Crystal & Space group & Functional & Remark & Result & observed \\
\hline
BeMnO2 & Pca21, #29 & r2SCAN+U & - & maximum local moment m_max 4.01 μB; magnetization 0.00 T; energy gain of the FM state over the most stable alternative spin configuration -182 meV per magnetic atom & - \\
C30Sb3Te6Ti & P3, #143 & r2SCAN & the magnetic order is undecided & maximum local moment m_max 0.96 μB; magnetization 0.02 T; absolute spin polarisation at the Fermi level 39 %; energy gain of the FM state over the most stable alternative spin configuration 2 meV per magnetic atom & - \\
O4RuV & Cc, #9 & r2SCAN+U & the magnetic order is undecided & maximum local moment m_max 0.53 μB; magnetization 0.00 T; absolute spin polarisation at the Fermi level 0.00 %; energy gain of the FM state over the most stable alternative spin configuration -2.7 meV per magnetic atom & - \\
CuMnP & P-62m, #189 & r2SCAN & - & maximum local moment m_max 3.87 μB; magnetization 0.00 T; absolute spin polarisation at the Fermi level 0.00 %; energy gain of the FM state over the most stable alternative spin configuration -301 meV per magnetic atom & - \\
B2Cu2O6Sr & I-42m, #121 & r2SCAN+U & - & maximum local moment m_max 0.68 μB; magnetization 0.00 T; energy gain of the FM state over the most stable alternative spin configuration -10 meV per magnetic atom & - \\
FeMgNiSe4Sn & Pmmn, #59 & r2SCAN+rVV10 & - & maximum local moment m_max 3.14 μB; magnetization 0.00 T; absolute spin polarisation at the Fermi level 0.00 %; energy gain of the FM state over the most stable alternative spin configuration -187 meV per magnetic atom & - \\
marcasite LiO2 & Pnnm, #58 & r2SCAN & - & maximum local moment m_max 0.28 μB; magnetization 0.00 T; energy gain of the FM state over the most stable alternative spin configuration -21 meV per magnetic atom & - \\
Ni3O4 & Cmmm & r2SCAN & - & maximum local moment m_max 1.58 μB; magnetization 0.00 T; energy gain of the FM state over the most stable alternative spin configuration -171 meV per magnetic atom & - \\
MgNb2Ti & P21/m, #11 & r2SCAN & the magnetic order is undecided & maximum local moment m_max 0.94 μB; magnetization 0.03 T; absolute spin polarisation at the Fermi level 2 % & - \\
CMnRe3 & P63mc, #186 & r2SCAN & - & maximum local moment m_max 3.53 μB; magnetization 0.00 T; absolute spin polarisation at the Fermi level 0.00 %; energy gain of the FM state over the most stable alternative spin configuration -68 meV per magnetic atom & - \\
NdNi2SbO6 & Pnma & r2SCAN+U+rVV10 & 4f moments left out & maximum local moment m_max 1.67 μB; magnetization 0.00 T; energy gain of the FM state over the most stable alternative spin configuration -8 meV per magnetic atom & - \\
NaMnP & R-3m & r2SCAN & - & maximum local moment m_max 3.95 μB; magnetization 0.00 T; energy gain of the FM state over the most stable alternative spin configuration -345 meV per magnetic atom & NaMnP (P4/nmm): ordered moment = 3.63 μB (powder, for Mn, 15 K, neutron diffraction) \\
MnTe2 & P-3m1, #164 & r2SCAN+rVV10 & - & maximum local moment m_max 3.68 μB; magnetization 0.46 T; absolute spin polarisation at the Fermi level 68 %; energy gain of the FM state over the most stable alternative spin configuration 72 meV per magnetic atom & MnTe2 (cubic, Pa-3): ordered moment = 5 μB (for Mn, 4.2 K) \\
GdO6Sc3 & Pbca, #61 & r2SCAN & the magnetic order is undecided & maximum local moment m_max 6.85 μB; magnetization 0.00 T; energy gain of the FM state over the most stable alternative spin configuration -1 meV per magnetic atom & - \\
Al2O4V & C2/m, #12 & r2SCAN+U & - & maximum local moment m_max 2.10 μB; energy gain of the FM state over the most stable alternative spin configuration -226.3 meV per magnetic atom & - \\
AgO5V2 & P-1, #2 & r2SCAN+U & the magnetic order is undecided & maximum local moment m_max 0.68 μB; magnetization 0.12 T; energy gain of the FM state over the most stable alternative spin configuration 0.0 meV per magnetic atom & - \\
CoMgN & P42/mmc, #131 & PBEsol & the magnetic order is undecided & maximum local moment m_max 0.25 μB; magnetization 0.00 T; absolute spin polarisation at the Fermi level 0.00 %; energy gain of the FM state over the most stable alternative spin configuration -1 meV per magnetic atom & - \\
TaMoCrC & P4mm & r2SCAN & - & maximum local moment m_max 2.91 μB; magnetization 0.00 T; absolute spin polarisation at the Fermi level 0.00 %; energy gain of the FM state over the most stable alternative spin configuration -328 meV per magnetic atom & - \\
Ag2O5RuSc & P-1, #2 & r2SCAN & - & maximum local moment m_max 1.47 μB; magnetization 0.00 T; energy gain of the FM state over the most stable alternative spin configuration -29 meV per magnetic atom & - \\
NbMn2 & P63/mmc & r2SCAN+rVV10 & - & maximum local moment m_max 2.91 μB; magnetization 0.00 T; absolute spin polarisation at the Fermi level 0.00 % & - \\
LaMo2O6 & P21, #4 & r2SCAN+U & - & maximum local moment m_max 1.05 μB; magnetization 0.00 T; energy gain of the FM state over the most stable alternative spin configuration -3 meV per magnetic atom & - \\
Fe2NiO4 & Ima2, #46 & r2SCAN+U & - & maximum local moment m_max 4.00 μB; magnetization 1.24 T; energy gain of the FM state over the most stable alternative spin configuration -58 meV per magnetic atom & Fe2NiO4 (inverse spinel, Fd-3m): ordered moment = 4.73 μB (for Fe, octahedral B site, neutron diffraction); Fe2NiO4 (spinel, Fd-3m): saturation magnetisation = 0.339 T (290 K) \\
Ca2LaMn2FeO9 & P-3c1 & r2SCAN+U & - & maximum local moment m_max 3.89 μB; magnetization 0.00 T; energy gain of the FM state over the most stable alternative spin configuration -8 meV per magnetic atom & - \\
CrGeTe3 & Fdd2, #43 & r2SCAN+rVV10 & - & maximum local moment m_max 3.22 μB; magnetization 0.25 T; energy gain of the FM state over the most stable alternative spin configuration 19 meV per magnetic atom & CrGeTe3 (layered van der Waals crystal, ferromagnetic, R-3): ordered moment = 3 μB (single crystal, for Cr, 10 K, magnetization); CrGeTe3 (layered van der Waals honeycomb, R-3): saturation moment per atom = 0.6 μB (single crystal, 2 K, isothermal magnetization) \\